Task: estimate the r2SCAN+D3 result for cohenite (Fe₃C).
Answer: a-axis lattice constant 5.155 Å, lattice parameter b 6.516 Å and cell length c 4.525 Å
When it is measured, a = 5.088, b = 6.751, c = 4.52 Å (cementite, ferromagnetic, powder, 300 K, Pnma setting, energy-dispersive synchrotron XRD, on the paper's own axes).

Q: What does r2SCAN+D3 give for Hf₃Si₂ [P4/mbm]?
A: The a-axis lattice constant is 6.975 Å and the cell length c is 3.634 Å.
As measured, it has a = 6.988, c = 3.675 Å (X-ray diffraction).